When GaSc2InO6 (space group R3) is calculated with MACE-MPA-0 (machine-learned potential), the elastic constant C44 is 70.76 GPa, the highest zone-centre vibration of the computed cell is 617.2 cm⁻¹, the energy of mixing from InGa3O6 and InSc3O6 in the R3 structure is 20.84 meV/atom, the Poisson's ratio (Hill average) is 0.309, the longitudinal speed of sound in a polycrystal is 7.109 km/s and the transverse speed of sound in a polycrystal is 3.734 km/s.
We ran AM05 on CaF2-type CoSi2(1 1 1) (6.2-Å-thick slab) and found that its work function is 5.08 eV. Experimentally, CoSi2 (Fm-3m) has a work function of 4.77 eV (photoemission in ultrahigh vacuum).
When a sheet of ZrTiSeO5 is calculated with PBEsol (remark: doubtful), the electron affinity is 5.91 eV.
When FeNi(10-10) (space group R-3m) (5.1-Å-thick slab) is calculated with EAM (force field), the surface energy is 1.79 J/m2.
We ran PET-OMat-S (machine-learned potential) on the In_Mg⁰ defect in InZrMgC (space group P-6m2) (32-atom host supercell, chemical potentials taken from the elemental phases) and found that its formation energy is 0.87 eV.
When the (110) surface of NiH (space group Fm-3m) (21.1 Å film) is calculated with PW91 (remark: doubtful), the density of states within about 0.2 eV of the Fermi level is 0.482 states/eV per atom.
We ran PBE on the V_Cl⁰ defect (site 1 of 2) in Li3Na3Cl4I2 (space group P2/m) (24-atom host supercell) and found that its net spin moment of the cell is 0.957 μB and its largest spin moment on one atom is 0.313 μB.
We ran HSE06@PBE on Si3Ge2Sn(0 1 0) (space group Imm2) (film thickness: 4.0 Å, termination: H) and found that its theoretical band gap is 2.25 eV.